Simulation summary

According to DFT (PBEsol), ZrPtGe [F-43m] has an elastic constant C44 of 78.93 GPa, a ν_H of 0.321, a speed of sound (longitudinal, polycrystalline) of 4.878 km s⁻¹, a v_t (polycrystal) of 2.506 km s⁻¹ and a Debye temperature (elastic) of 312.2 K. At the DFT (PBE) level, Ni4CuAl5 [P-6m2] (remark: doubtful: it includes the strain energy of another functional's geometry) shows a heat of formation of -0.39 eV/atom. According to GFN1-xTB (tight binding), Ga4PAs2Sb [Pmm2] (remark: without LO-TO splitting) has a highest optical phonon frequency at Γ of 301 1/cm. According to revPBE, CaZrPd2Pb [Cmmm] (remark: doubtful: it includes the strain energy of another functional's geometry) has a heat of formation of -0.53 eV/atom. At the HSE06@PBE level, Rb4PtPdF12 [R-3m] (at 6 GPa) shows a calculated direct band gap of 3.745 eV. According to GFN1-xTB (tight binding), CSi3 [P3m1] (biaxially strained by +2.4% in the (0001) plane, cell otherwise fixed) has a strain energy of 13.57 meV per atom and an average in-plane normal stress (+ tensile, − compressive) of 5.485 GPa. At the BLYP level, RbCd2AsSe [I-4m2] shows an average volume per atom of 37.6 Å3/atom. In the lab, NiGe (Pnma) shows a volume of 13.40 Å³/atom (diffraction). At the DFT (PBE) level, orthorhombic NiGe [Pnma] shows an average volume per atom of 13.7 Å3/atom.